Calculated properties

Calculations on neutral antisite Sn on the Ti sublattice (SnTi) in a sheet of TiSnO₃ (30-atom cell) with PBEsol yield an ionization energy of 5.48 eV.

With r2SCAN, we obtain for the (001) surface of Na2Li2HfO4 [C2/m] (18.4 Å film) an ionization energy of 4.35 eV.

Calculations on the (100) surface of BaH2TeO2F4 [Pmn21] (4.1 Å film) with PBEsol yield an ionization energy of 6.84 eV.

Calculations on a neutral vacant Mo site (VMo) in a sheet of MnTeMoO₆ (36-atom cell) with r2SCAN (remark: doubtful) yield an ionization energy of 5.90 eV.

Calculations on the (010) surface of monoclinic GaNbO₄ (gallium niobate) [P2/c] (5.6 Å film) with r2SCAN (remark: doubtful: the cells may differ in a second way, such as a distortion that only some of them made, so their differences needn't come from the stated change) yield an ionization energy of 7.81 eV.

With r2SCAN, we obtain for a (110)-oriented orthorhombic Ba₂CdAsBi surface [Cmc2₁] (4.6 Å film) an ionization energy of 2.88 eV.

Calculations on a (11-20)-oriented trigonal AlIn₃As₂Sb₂ surface [P3m1] (10.9 Å film) with PBEsol yield an ionization energy of 4.78 eV.

With rVV10, we obtain for a free-standing 2D crystal of trigonal PbLa₂I₂ [P-3m1] (3 layers) an ionization energy of 4.45 eV.

With rev-vdW-DF2, we obtain for a (100)-oriented tetragonal SnPbSe₂ surface [P4/nmm] (8.7 Å film) an ionization energy of 4.48 eV.

Calculations on a (100)-oriented orthorhombic Bi₂CdCa₂ surface [Cmc2₁] (9.5 Å film) with PBEsol+D3(BJ) yield an ionization energy of 3.99 eV.

Calculations on the (010) surface of Cd3ZnS3Se [Cm] (4.1 Å film) with r2SCAN+D3(BJ) yield an ionization energy of 6.36 eV.

With r2SCAN+SOC, we obtain for the (010) surface of YMoN3 [Ama2] (14.4 Å film) an ionization energy of 4.83 eV.

Calculations on a (010)-oriented orthorhombic ordered K₀.₆Na₀.₄I surface [Immm] (10.3 Å film) with HSE06 yield an ionization energy of 6.38 eV.

With optB86b-vdW, we obtain for a (101)-oriented tetragonal Be₂SrN₂ surface [I4/mcm] (8.9 Å film) an ionization energy of 3.91 eV.

With r2SCAN, we obtain for the (11-20) surface of rhombohedral SrTiO₃ (strontium titanate) [R-3] (10.7 Å film) an ionization energy of 6.00 eV. In experiments on SrTiO3 (cubic perovskite, Pm-3m), the ionisation energy is 7.5 eV ((001) face, photoelectron spectroscopy).

Calculations on a (010) thin film of ordered AlP₀.₆As₀.₄ (about 8 Å thick ({110} on the underlying cubic axes), with N for the outermost As) with PBEsol yield an ionization energy of 5.26 eV.

With HSE06, we obtain for a (010)-oriented monoclinic HgNaSe surface [C2/m] (5.4 Å film) an ionization energy of 5.33 eV.

With rev-vdW-DF2, we obtain for a free-standing 2D crystal of CdCl2-type cobalt chloride (1 layer) an ionization energy of 6.38 eV.

Calculations on the (100) surface of monoclinic Cd₂SnO₄ (cadmium stannate) [C2/m] (10.0 Å film) with PBEsol yield an ionization energy of 6.33 eV.

Calculations on a (110)-oriented tetragonal ULi₄O₅ surface [I4/m] (14.2 Å film) with PBEsol yield an ionization energy of 5.44 eV.

With MGGAC, we obtain for a (0001)-oriented rhombohedral SnMgP surface [R-3m] (9.1 Å film) an ionization energy of 3.59 eV.

With r2SCAN+rVV10, we obtain for a free-standing 2D crystal of monoclinic SiTe (silicon monotelluride) [C2] (3 layers) an ionization energy of 4.26 eV.

Calculations on a (100)-oriented tetragonal In₂ScYN₄ surface [I-4m2] (9.4 Å film) with r2SCAN yield an ionization energy of 4.03 eV.

With HISS, we obtain for the (001) surface of tetragonal CrBr₂ (chromium(II) bromide) [P4₂/mnm] (3.7 Å film) an ionization energy of 7.40 eV.

With HISS+SOC, we obtain for a (010)-oriented triclinic MoLuO₄Cl surface [P-1] (11.9 Å film) an ionization energy of 9.55 eV.

With HSE06, we obtain for the (10-10) surface of trigonal In₂S (indium(I) sulfide) [P31m] (17.1 Å film) an ionization energy of 4.20 eV.

With TM, we obtain for a (11-20)-oriented rhombohedral AlGa₂InO₆ surface [R-3] (10.3 Å film) an ionization energy of 7.32 eV.

With SCAN+rVV10, we obtain for a free-standing 2D crystal of ordered Zr₀.₂₅Ti₀.₇₅Se₂ an ionization energy of 5.49 eV.

With HSE06, we obtain for a (100)-oriented tetragonal HgCd₂S₂Te surface [I-4m2] (4.3 Å film) an ionization energy of 5.79 eV.

Calculations on an In atom occupying a Zn lattice site (InZn) in a sheet of ZnSnSSe (1 in 9) with HSE12s (remark: doubtful: the k-mesh, or the interpolation on it, may be too coarse) yield an ionization energy of 4.21 eV.

With r2SCAN, we obtain for a (010)-oriented monoclinic PdPtTe₂Se₂ surface [Pc] (6.5 Å film) an ionization energy of 5.20 eV.

With r2SCAN, we obtain for the (100) surface of InPS2Se2 [C2] (8.8 Å film) an ionization energy of 6.17 eV.